Simulation summary

Q: What does MEAM (force field) give for PdCu3 (space group P63/mmc)?
A: The atomic volume is 12 Å³ per atom.
In experiments on PdCu3 (P4/mmm), the volume is 12.50 Å³/atom (diffraction).

Q: What does HSE06 give for Be1 Cd2 Hg1 Te4 (space group I-42m)?
A: The atomic volume is 31 Å³ per atom.

Q: What does r2SCAN give for Mg2Sc2Pt4B (space group I4/mmm)?
A: The atomic volume is 16 Å³ per atom.

Task: estimate the r²SCANh+SOC result for ordered Cd0.8Zn0.2Te (space group R3m).
Answer: atomic volume 34 Å³ per atom

Q: What does PBEsol give for ordered In1.5Al0.5Se3 (space group R3) (-0.75% biaxial strain in the (0001) plane)?
A: The atomic volume is 24 Å³ per atom.

Q: What does SevenNet-0+D3(BJ) (machine-learned potential) give for CaPbHf2O6 (space group Imm2)?
A: The atomic volume is 13 Å³ per atom.

Q: What does SevenNet-l3i5 (machine-learned potential) give for Ag3 Hf2 Ti1 Zr6 (space group Cmmm) (-1.5% biaxial strain in the (001) plane)?
A: The atomic volume is 21 Å³ per atom.

Q: What does r²SCAN-L give for ordered ScTe0.5Se0.5 (space group P-6m2)?
A: The atomic volume is 23 Å³ per atom.

Task: estimate the r2SCAN result for Ag2 Cd1 Ge1 Se1 Te3 (space group Cm) (+2% uniaxial strain along [100]).
Answer: atomic volume 31 Å³ per atom

Task: estimate the PET-OMAD-S (machine-learned potential) result for Mn1 Ta3 (space group P4/mmm).
Answer: atomic volume 16 Å³ per atom

Q: What does MACE-MPA-0 (machine-learned potential) give for InAl3P3Sb (space group P3m1)?
A: The atomic volume is 24 Å³ per atom.

Task: estimate the r2SCAN result for Ge1 Ir1 Pd1 Si1 (space group Cmmm).
Answer: atomic volume 15 Å³ per atom

Q: What does LDA give for Ba2 O4 Pd1 (space group Cmmm)?
A: The atomic volume is 18 Å³ per atom.

Task: estimate the HSE06+D3(BJ) result for CuBrCl (space group P2/m) (remark: doubtful).
Answer: atomic volume 23 Å³ per atom

Task: estimate the PET-MAD-S 1.6+D3(BJ) (machine-learned potential) result for Ba2 La1 Nb1 O6 (space group C2/m) (-1% uniaxial strain along [010]).
Answer: atomic volume 16 Å³ per atom
Experiment gives unstrained Ba2 La1 Nb1 O6 (C2/m) a volume of 15.61 Å³/atom (300 K, diffraction).

Q: What does PET-OMat-S (machine-learned potential) give for Li7 Ni1 (space group Fm-3m)?
A: The atomic volume is 16 Å³ per atom.

Task: estimate the AM05 result for Au2 Ge2 Ti1 Y1 (space group P3m1) (remark: doubtful).
Answer: atomic volume 18 Å³ per atom

Task: estimate the HSE06 result for Cd1 Hg1 S1 Se3 Zn2 (space group Cm) (-0.75% biaxial strain in the (001) plane).
Answer: atomic volume 25 Å³ per atom

Task: estimate the r2SCAN result for Ru5Ni (space group P-6m2) (at 10 GPa).
Answer: atomic volume 13 Å³ per atom

Q: What does r2SCAN give for Ra2LaSbO6 (space group R-3) (+0.75% uniaxial strain along [11-20])?
A: The atomic volume is 17 Å³ per atom.

Task: estimate the rSCAN result for C1 N1 Ti1 W1 (space group R3m) (at 7.5 GPa).
Answer: atomic volume 10 Å³ per atom

Q: What does LDA give for As1 B2 Bi3 Ga2 (space group C2)?
A: The atomic volume is 23 Å³ per atom.

Task: estimate the AM05 result for Al1 Pd4 Zn1 Zr2 (space group P-3m1).
Answer: atomic volume 17 Å³ per atom

Task: estimate the r2SCAN result for Ba1 Ru2 Sb2 (space group I4/mmm).
Answer: atomic volume 25 Å³ per atom